Compound & Space group & Case & Functional & Remark & Result & expt. \\
\hline
FO$_3$Pb$_2$Sc & P4/nmm & - & DFT-r2SCAN & - & effective mass of electrons 0.47 m₀ & - \\
Se$_6$Sn$_2$Zr & P-3m1 & - & r2SCAN+D3(BJ) & - & B$_0$ 33 GPa & - \\
Mn4SSe2Te & Pmm2 & at 2 GPa & DFT-PBEsol & - & atomic volume 23.3 A^3/atom & - \\
Cd$_3$Sn$_2$Te$_5$ & R-3m & - & DFT-r2SCAN & - & calculated density 6.775 g cm⁻³; average nearest-neighbor distance ⟨d$_{NN}$⟩ 3.081 Å; length of lattice vector a 4.387 Å; c 53.51 Å; mean distance between the cadmium site and the 6 closest atoms 3.064 Å & - \\
Cl$_3$RbSr & P4/mbm & - & DFT-HSE06 & - & calculated energy gap 6.25 eV & - \\
Co$_2$Cu$_3$Zr$_3$ & P-62m & ε_[0001] = -1.5%, uniaxial & MS-PBEl & - & calculated energy gap 0.00 eV & - \\
IrCoAl2 & P4/mmm & +1% biaxial strain in the (001) plane & DFT-r2SCAN & - & lattice strain perpendicular to the (001) planes -0.684 % & - \\
CoFe$_3$NbZr & R3m & - & PBEsol+DMFT & - & largest lasting magnetic moment of any d shell in the paramagnetic regime 0.663 μB; instantaneous d-shell moment (maximum over sites) 1.920 μB; quasiparticle mass enhancement 1.787 & - \\
ordered ZnS$_{0.6}$Se$_{0.4}$ & R3m & ε_[0001] = -0.75%, uniaxial & Stillinger-Weber (force field) & - & atomic volume 21.0 A^3/atom & - \\
ordered Ba$_{0.5}$Ca$_{0.5}$Cu$_2$O$_3$ & P2$_1$/m & - & r2SCAN+rVV10 & doubtful & directional harmonic mean hole mass ⟨1/m$_h$*⟩⁻¹ 1.008 m₀ & - \\
Ti3Pt4 & I4/mmm & - & DFT-HSE06 & - & atomic volume 15.8 A^3/atom & - \\
NbAu2 & P6/mmm & +2% biaxial strain in the (0001) plane & WC & doubtful & average v$_F$ 5.336 10⁵ m/s & - \\
As$_2$Sc$_3$Se & P-3m1 & ε_[11-20] = +1%, uniaxial & DFT-r2SCAN & - & avg. transverse strain ε$_T$ -0.241 % & - \\
AgGaTe2 & I-42d & - & MS0 & - & atomic volume 30.0 A^3/atom & volume = 29.51 Å³/atom (diffraction) \\
SrTa2V2O11 & Cm & - & mTASK & - & directional harmonic mean hole mass ⟨1/m$_h$*⟩⁻¹ 2.493 m₀ & - \\
ordered Mg$_{0.25}$Cd$_{0.75}$HfN$_2$ & C2 & - & DFT-PBEsol & - & atomic volume 14.9 A^3/atom & - \\
STe$_5$Ti$_3$ & P3m1 & with the lattice vectors of Hf$_3$STe$_5$ & rev-vdW-DF2 & - & DOS within ~0.2 eV of E$_F$ 0.595 states/eV per atom & - \\
BaS$_3$Si & C2/m & with the lattice vectors of BaSiSe$_3$ & DFT-PBEsol & - & effective mass of electrons 0.73 m₀ & - \\
CuIr$_5$ & P4/mmm & - & DFT-PBEsol & - & B$_0$ 329 GPa & - \\
HfSe$_6$TiZr & P312 & +1.5% biaxial strain parallel to (0001) & HSE06+D3 & - & length of lattice vector a 6.477 Å; c 6.233 Å; calculated density 5.803 g cm⁻³; average nearest-neighbor distance ⟨d$_{NN}$⟩ 2.599 Å; d$_{min}$(Zr–first shell) 2.684 Å; maximum distance from Zr to its first-shell neighbors 2.684 Å & - \\
B$_2$CPt$_2$Y & I4/mmm & ε_[001] = -1%, uniaxial & DFT-PBEsol & - & atomic volume 12.6 A^3/atom & - \\
NiAgSn2 & P21/m & - & DFT-PBEsol & - & enthalpy of formation -0.07 eV per atom & - \\
Co$_6$TaTi$_5$ & Cmmm & - & DFT-r2SCAN & - & net spin moment 0.53 μB/atom & - \\
HgSSnTe & I-4m2 & - & PET-OMat-S (machine-learned potential) & without LO-TO splitting & maximum zone-center phonon frequency (no LO-TO splitting) 155 cm^-1 & - \\